r2SCAN+rVV10 run on ThS2 in P-3m1, #164 finished: volume per atom = 29.8 Å³/atom [expt.: ThS2 (Pnma): volume 22.25 Å³/atom (diffraction)]
r²SCAN run on YCu2ScO4 in R-3m, #166 finished: splitting between the spin-up and spin-down conduction band minima = 0.00 eV, splitting between the lowest and next conduction bands at the conduction band minimum = 1.10 eV, minimum splitting between the top two valence bands near the VBM = 0.00 eV, smallest principal effective mass of holes = 2.13 mₑ, hole effective mass in the heaviest direction = 10.17 mₑ, splitting between the spin-up and spin-down valence band maxima = 0.00 eV
r²SCAN run on Zn23Be2S24 in P1 finished: ρ_calc = 4.01 g/cc, formation energy with respect to competing phases = 46 meV per atom, cohesion energy = 3.23 eV atom⁻¹
r²SCAN run on chalcopyrite AgGaSe2 in I-42d, (110) surface finished: surface formation energy = 0.34 J/m2